Simulation summary

silicon dioxide (I41/amd), keeping the GeO2 lattice | LDA | calculated smallest direct gap 3.771 eV [observed: unstrained SiO2 (P42/mnm): optical gap = 8.75 eV (single crystal, 290 K, optical absorption threshold)]
ordered TlI0.5Cl0.5 (Amm2) | HSE | calculated smallest direct gap 2.326 eV
ScCd3AlO6 (R3m), at p = 8 GPa | HSE | calculated smallest direct gap 2.218 eV
TiPb2O6 (P-31m) | HSE | calculated smallest direct gap 2.416 eV